First-principles data

1. ordered In0.5Al0.5BN2 (P-6m2), at the lattice parameters of GaAlB2N4: rev-vdW-DF2 (remark: doubtful) density of states N(E) averaged over approximately E_F ± 0.2 eV 0.152 states/eV per atom
2. Ag1 Co1 Si2 (Pmc2_1): PBEsol density of states N(E) averaged over approximately E_F ± 0.2 eV 0.368 states/eV per atom
3. ordered VS1.5Se0.5, sheet: WC density of states N(E) averaged over approximately E_F ± 0.2 eV 0.429 states/eV per atom, electron spin polarization in an energy window around E_F -34.66 %, largest single-site spin moment (m_max) 0.804 Bohr magnetons
4. ordered In0.75Ga0.25Te0.75Se0.25 (Immm): r2SCAN+rVV10 density of states N(E) averaged over approximately E_F ± 0.2 eV 0.395 states/eV per atom
5. Hf1 Se2 (P-3m1), at the lattice parameters of HfS2: LDA density of states N(E) averaged over approximately E_F ± 0.2 eV 0.158 states/eV per atom, mean Fermi speed 4.269 10⁵ m/s
6. 1T-VTe2 (P-3m1): PBE+D3(BJ) density of states N(E) averaged over approximately E_F ± 0.2 eV 0.671 states/eV per atom, mean Fermi speed 3.225 10⁵ m/s, electron spin polarization in an energy window around E_F 4.02 %, largest single-site spin moment (m_max) 0.770 Bohr magnetons, orientationally averaged unscreened plasma frequency 3.065 eV, intraband plasma frequency ω_p (E ∥ ab) 3.488 eV
7. B1 Ni6 Si2 (P-62m), uniaxial strain ∥ [0001]: -1.6%: PBEsol density of states N(E) averaged over approximately E_F ± 0.2 eV 0.441 states/eV per atom, energy relative to the unstrained structure 0.764 meV atom⁻¹, uniaxial stress σ (positive in tension) -1.511 GPa
8. HfTaC2 (P4/mmm): PBEsol density of states N(E) averaged over approximately E_F ± 0.2 eV 0.267 states/eV per atom, mean Fermi speed 8.006 10⁵ m/s, G_Hill 216.0 GPa, E_Hill 522.8 GPa, elastic stiffness c11 570.7 GPa, elastic stiffness c12 202.9 GPa [lab value: HfTaC2 (alloy, Fm-3m): Young's modulus = 549 GPa (95.7% dense)]
9. Ni2 P2 Th1 (P4/nmm): r2SCAN density of states N(E) averaged over approximately E_F ± 0.2 eV 0.418 states/eV per atom
10. MnNbP2 (P-3m1), at 4.5 GPa: LDA+SOC density of states N(E) averaged over approximately E_F ± 0.2 eV 0.605 states/eV per atom, largest single-site spin moment (m_max) 1.694 Bohr magnetons
11. O4 Ti1 V1 (Imm2): r2SCAN density of states N(E) averaged over approximately E_F ± 0.2 eV 0.191 states/eV per atom, largest single-site spin moment (m_max) 0.830 Bohr magnetons
12. ordered Nb0.8Ta0.2N (P-6m2), +2% strain along the [0001] axis, no transverse cell relaxation: PBE density of states N(E) averaged over approximately E_F ± 0.2 eV 0.082 states/eV per atom
13. Ni2InSb (Pmn21): PBEsol (remark: doubtful: the k-mesh, or the interpolation on it, may be too coarse) density of states N(E) averaged over approximately E_F ± 0.2 eV 0.380 states/eV per atom
14. S1 Se3 Ta1 W1 (P3m1), biaxially strained by +1.5% in the (0001) plane: PBE density of states N(E) averaged over approximately E_F ± 0.2 eV 0.443 states/eV per atom
15. WTiO4 (Cmmm): RPBE density of states N(E) averaged over approximately E_F ± 0.2 eV 0.630 states/eV per atom
16. ordered Hf0.5Zr0.5N (P4/mmm), uniaxial strain ∥ [110]: -1%: PBE density of states N(E) averaged over approximately E_F ± 0.2 eV 0.318 states/eV per atom, mean Fermi speed 9.820 10⁵ m/s, energy relative to the unstrained structure 2.085 meV atom⁻¹, uniaxial stress σ (positive in tension) -5.402 GPa